When LuHBr2 (Immm) is calculated with r2SCAN+rVV10, the formation enthalpy is -1.5 eV/atom.

When Ir5Lu2B4 (Fmmm) is calculated with r²SCAN, the formation enthalpy is -0.8 eV/atom.

We ran GGA-PBE on TaSe2 (Imm2) and found that its formation enthalpy is -0.6 eV/atom.

Measurements on Co2P (Pnma) find a formation enthalpy of -44.8 kcal/mol, or -0.648 eV/atom (298 K). We ran r²SCAN on orthorhombic Co2P and found that its formation enthalpy is -0.4 eV/atom.

We ran r2SCAN+U on MnZnMg6O8 (P4/mmm) and found that its formation enthalpy is -2.7 eV/atom.

When Os2W2LaB4 (P-4) is calculated with GGA-PBE, the formation enthalpy is -0.3 eV/atom.

When Bi3La4 (I-43d) is calculated with r²SCAN, the formation enthalpy is -1.1 eV/atom.

When Zn2PN3 (Imm2) is calculated with r²SCAN, the formation enthalpy is -0.5 eV/atom.

When AgTe2 (Pa-3) is calculated with r²SCAN, the formation enthalpy is 0.0 eV/atom.

We ran r2SCAN+rVV10 on Al2SrSe4 (I-4) and found that its formation enthalpy is -1.4 eV/atom.

We ran r2SCAN+rVV10 on Ac3Au3As4 (I-43d) and found that its formation enthalpy is -1.0 eV/atom.

We ran r²SCAN on Lu3O4F (Cc) and found that its formation enthalpy is -3.9 eV/atom.

When Tl4MnBr6 (Im-3m) is calculated with r2SCAN+U+rVV10, the formation enthalpy is -1.0 eV/atom.

When CrCoBi2O6 (R3) is calculated with r²SCAN, the formation enthalpy is -1.5 eV/atom.

We ran r²SCAN on TcAgO4 (I-42m) and found that its formation enthalpy is -1.2 eV/atom.

We ran GGA-PBE on RuLa2I2 (P-3m1) and found that its formation enthalpy is -0.9 eV/atom.

When SbICl2 (P-1) is calculated with r2SCAN+rVV10, the formation enthalpy is -0.8 eV/atom.

When monoclinic InLi3Cl6 is calculated with GGA-PBEsol, the formation enthalpy is -1.6 eV/atom.

When La2Rh3Ge5 (Ibam) is calculated with r²SCAN, the formation enthalpy is -0.9 eV/atom.

When Be4C (I4/mmm) (treated as non-magnetic) is calculated with r²SCAN, the formation enthalpy is 0.1 eV/atom.

When Co3Y2 (Cmce) is calculated with GGA-PBE, the formation enthalpy is -0.2 eV/atom.

We ran r²SCAN on ZrSmSb (I4/mmm) and found that its formation enthalpy is -0.9 eV/atom.

Experiment gives Cs2NaLaCl6 (Fm-3m) a formation enthalpy of -2391 kJ/mol (ideal cryolite (elpasolite), cubic, single crystal, 298 K, solution calorimetry with thermochemical cycle). We ran r²SCAN on elpasolite Cs2NaLaCl6 (Fm-3m) and found that its formation enthalpy is -2.5 eV/atom.

When OsLa (P63/mmc) is calculated with r2SCAN+rVV10, the formation enthalpy is 0.0 eV/atom.

Measurements on UOCl (P4/nmm) find a formation enthalpy of -833.9 kJ/mol (298.15 K, solution calorimetry). We ran r2SCAN+U on UOCl (P4/nmm) and found that its formation enthalpy is -3.0 eV/atom.

We ran GGA-PBE on SnAlLi (P63mc) and found that its formation enthalpy is -0.2 eV/atom.

When D03 Mg3Nd is calculated with GGA-PBE, the formation enthalpy is -0.1 eV/atom.

When NiTh2C2 (I4/mmm) is calculated with r²SCAN, the formation enthalpy is -0.5 eV/atom.

We ran GGA-PBE on Th2N2Te (I4/mmm) and found that its formation enthalpy is -1.8 eV/atom.

We ran r2SCAN+U+rVV10 on MoSiI2Br5 (P21) and found that its formation enthalpy is -0.8 eV/atom.

When Al2TlClF6 (P4bm) is calculated with r²SCAN, the formation enthalpy is -3.3 eV/atom.

We ran r2SCAN+rVV10 on HfCCl (C2/m) and found that its formation enthalpy is -1.3 eV/atom.